Q: What does DFT (r2SCAN) give for the rhombohedral YNiAl4Ge2 (11-20) surface (R-3m, no. 166) (10.2 Å thick film)?
A: The DOS near E_F (about ±0.2 eV) is 0.257 states/eV per atom.

As measured, MgTi2O5 (Cmcm) has a = 3.739, b = 9.719, c = 10.016 Å (powder XRD, on the paper's own axes).
Q: What does DFT (r2SCAN) give for karrooite (MgTi2O5) (Cmcm, no. 63)?
A: The lattice parameter a is 3.729 Å, the unit cell dimension b is 9.724 Å and the lattice parameter c is 10.02 Å.

Task: estimate the hybrid DFT (HSE06) result for monoclinic CdHg2STe2 (Cm, no. 8).
Answer: computed largest eigenvalue gap in the neighborhood of the Fermi level 0.616 eV and computed HOMO-LUMO gap 0.616 eV

Task: estimate the DFT (r2SCAN) result for substitutional Mn on the Fe site (MnFe) (next to 9 Ni and 3 Pd) in monoclinic Fe3CoPd2Ni6 (Pm, no. 6) (substituted fraction x = 1/6).
Answer: DOS near E_F (about ±0.4 eV) 0.547 states/eV per atom, spin polarization near E_F -46.90 %, net magnetic moment of the simulation cell (spin only) 32.85 μB and largest local magnetic moment (spin contribution) 3.775 μB

Task: estimate the SCAN+rVV10 result for monoclinic ordered Ga0.75Al0.25As0.5Sb0.5 (Pm, no. 6).
Answer: computed HOMO-LUMO gap 0.000 eV

Q: What does vdW-DF3-opt2 give for orthorhombic Zr6NbBi (Amm2, no. 38)?
A: The formation energy from the elements is -0.06 eV atom⁻¹.

Task: estimate the r²SCAN+D3(BJ) result for W2Mo3S6Se4 (Cm).
Answer: avg. interlayer spacing 6.343 Å

Task: estimate the HISS result for the orthorhombic InTaO4 (100) surface (Cmmm, no. 65) (13.5 Å thick film).
Answer: computed direct band gap 2.879 eV

Q: What does hybrid DFT (HSE06) give for the tetragonal LaCoSb2 (101) surface (P4/nmm, no. 129) (4.0 Å thick film) (remark: doubtful)?
A: The E_vac − E_F is 4.25 eV.

Q: What does hybrid DFT (HSE06) give for delta′-Ti2N?
A: The DOS near E_F (about ±0.2 eV) is 0.288 states/eV per atom.

Task: estimate the DFT-PBEsol result for the ThCr2Si2-type TbIr2Si2 (100) surface (8.1 Å thick film).
Answer: DOS near E_F (about ±0.2 eV) 1.803 states/eV per atom, spin polarization near E_F -65.85 % and largest local magnetic moment (spin contribution) 5.869 μB

Task: estimate the hybrid DFT (HSE06) result for the monoclinic Y3Sc7 (010) surface (C2/m, no. 12) (4.7 Å thick film).
Answer: computed bandgap energy 0.00 eV

Q: What does BEEF-vdW give for substitutional Zn on the Mg site (ZnMg) (site 1 of 2) in tetragonal Mg3Pt12Au (P4/mmm, no. 123) (substituted fraction x = 1/6)?
A: The substitution energy is 1.04 eV.

Task: estimate the PET-OMat-S (machine-learned potential) result for Mg substituting for Sn (next to 2 Si and 2 Sn) in Sn4Ge3Si5 (Pm) (1 in 8).
Answer: substitution energy 0.51 eV

Task: estimate the hybrid DFT (HSE06) result for a neutral Sn-site vacancy (VSn) (site 3 of 4) in trigonal AuCu5Sn4Bi2 (P3m1, no. 156) (36-atom cell, μ_i = μ_i(pure element)) (remark: doubtful: it includes the strain energy of another functional's geometry).
Answer: defect formation enthalpy ΔH_f 1.27 eV

Task: estimate the DFT-PBEsol result for the orthorhombic MnNi5Zn6 (001) surface (Immm, no. 71) (5.6 Å thick film).
Answer: magnetic moment 0.30 Bohr magnetons per atom